First-principles data

| Crystal | Symmetry | System | Method | Remark | Result | experiment |
|---|---|---|---|---|---|---|
| V6Cu2CO | P4/mmm | +3% biaxial strain in the (001) plane | DFT-PBE | - | calculated band-gap energy 0.00 eV | - |
| TiNbMo₂ | Fm3̄m | - | DFT-PBEsol | - | volume per atom 15.8 Å³/atom | - |
| In6Te7 | P21/m | at 2 GPa | PBEsol0 | - | calculated band-gap energy 0.00 eV | - |
| HfSnO4 | Cmmm | +2.4% uniaxial strain along [001], other dimensions held | HSE06@PBE | - | calculated band-gap energy 3.91 eV | - |
| ordered ZnS₀.₅Se₀.₅ | P3m1 | (0001) biaxial strain, ε = +1% | PBE+U | - | volume per atom 21.8 Å³/atom | - |
| Na₂Si₂O₅ | P4/mmm | (100) biaxial strain, ε = +0.5% | DFT (LDA) | - | volume per atom 9.4 Å³/atom | unstrained Na2Si2O5 (P21/c): volume = 13.64 Å³/atom (diffraction) |
| Li₂MnF₆ | P3̄m1 | - | DFT-r2SCAN | - | calculated band-gap energy 3.09 eV | - |
| AgPd2FeO4 | C2/m | -3% biaxial strain in the (001) plane | DFT-PBEsol | doubtful | energy difference ΔE with respect to the unstrained lattice 20.87 meV/atom | - |
| sulvanite Cu₃NbS₄ | P4̄3m | - | DFT-r2SCAN | - | calculated band-gap energy 1.82 eV | - |
| FeGa₂Te₄ | P4̄2m | (001) biaxial strain, ε = +3% | DFT-PBEsol | not the ground state | N(E) within ~0.2 eV of EF 0.475 states/eV per atom; spin polarization near the Fermi level -64.73 %; largest local spin magnetic moment μ_spin 3.032 Bohr magnetons; energy difference ΔE with respect to the unstrained lattice 7.861 meV/atom; direction-averaged in-plane stress σip (positive for tension) 1.397 GPa | - |
| Sr₂HfSnO₆ | P4/mmm | 4 GPa | DFT-PBE | - | average electron effective mass 0.31 m0 | - |
| HgBiSe₂S | - | nanosheet | PW91 | - | electron affinity χ 4.61 eV | - |
| Pb₂ZrSnO₆ | Amm2 | - | DFT-r2SCAN | - | a 8.205 Å; lattice parameter b 5.858 Å; c-axis length 5.937 Å; crystal density 8.384 g/cm³; average nearest-neighbour interatomic distance 2.105 Å; first-shell O bond distance (max.) 2.173 Å | - |
| ordered Ta₀.₅Nb₀.₅O₂ | P2₁/c | - | vdW-DF-cx | - | calculated band-gap energy 0.00 eV | - |
| MnCoNi6 | C2/m | +1% biaxial strain in the (001) plane | DFT (LDA) | - | N(E) within ~0.2 eV of EF 1.510 states/eV per atom; spin polarization near the Fermi level -50.18 %; largest local spin magnetic moment μ_spin 2.994 Bohr magnetons | - |
| MnO | P4₂/mmc | - | revPBE | not the ground state | net magnetization 1.80 μB/atom | - |
| Sc₅InN₆ | C2/m | (001) biaxial strain, ε = -1.6% | PET-OMAD-S (machine-learned potential) | - | volume per atom 11.1 Å³/atom | - |
| antiperovskite Ca₃SnO | Pm3̄m | - | DFT-HSE06 | - | calculated minimum direct band gap 0.447 eV | - |
| SnGeSi14 | P-42m | - | DFT-PBEsol | - | volume per atom 20.9 Å³/atom | - |
| ordered Zr₀.₂₅Hf₀.₇₅Si | Pmm2 | using the ZrTa₃Si₄ cell parameters | rSCAN | doubtful | N(E) within ~0.2 eV of EF 0.537 states/eV per atom | - |
| K2AgFeH6 | P4/mmm | - | DFT-PBEsol | - | formation energy from the elements -0.09 eV atom⁻¹ | - |
| Au₂V₃S₆Te | P6̄2m | - | DFT-r2SCAN | - | crystal density 6.886 g/cm³; average nearest-neighbour interatomic distance 2.375 Å; a 5.551 Å; c-axis length 7.833 Å; average Au-site bond length (2 nearest neighbors) 2.443 Å | - |
| CsLaS₂ | R3̄m | (0001) biaxial strain, ε = +1% | DFT-PBEsol | - | volume per atom 31.9 Å³/atom | - |
| wurtzite MgTe | - | (0001) biaxial strain, ε = -1% | DFT-PBE | - | a 4.562 Å; c-axis length 7.563 Å; crystal density 3.701 g/cm³; average nearest-neighbour interatomic distance 2.804 Å; shortest bond length from Mg to its first coordination sphere 2.804 Å; first-shell Mg bond distance (max.) 2.820 Å | unstrained MgTe (P63mc): a = 4.54, c = 7.395 Å; unstrained MgTe (wurtzite, P63mc): density = 3.85 g/cm³ |
| PdAu₄Cu₃Sn₄ | C2/m | - | DFT-PBEsol | - | N(E) within ~0.4 eV of EF 0.338 states/eV per atom | - |
| IrCu₂Al₃ | Fmm2 | - | revPBE | - | N(E) within ~0.2 eV of EF 0.346 states/eV per atom | - |
| Hf₂ZrSe₆ | P3̄1m | - | PET-MAD-S 1.6+D3(BJ) (machine-learned potential) | - | volume per atom 25.2 Å³/atom | - |
| TiMoVN₃ | Imm2 | - | DFT-PBEsol | - | formation energy from the elements -1.16 eV atom⁻¹ | - |
| BaSc₂ZrO₆ | R32 | - | DFT (LDA) | - | calculated band-gap energy 3.00 eV | - |
| TiS2 | - | sheet | DFT-PBE | - | valence band maximum below the vacuum level 5.83 eV | - |
| TiTaC₂ | R3̄m | (0001) biaxial strain, ε = -1.5% | DFT-PBEsol | - | N(E) within ~0.2 eV of EF 0.293 states/eV per atom; average Fermi velocity 6.886 10⁵ m/s; energy difference ΔE with respect to the unstrained lattice 9.608 meV/atom; direction-averaged in-plane stress σip (positive for tension) -9.944 GPa | - |
| La₂AlLuO₆ | P3m1 | - | DFT-PBE | - | hole effective mass (harmonic mean over directions) 2.529 m0 | - |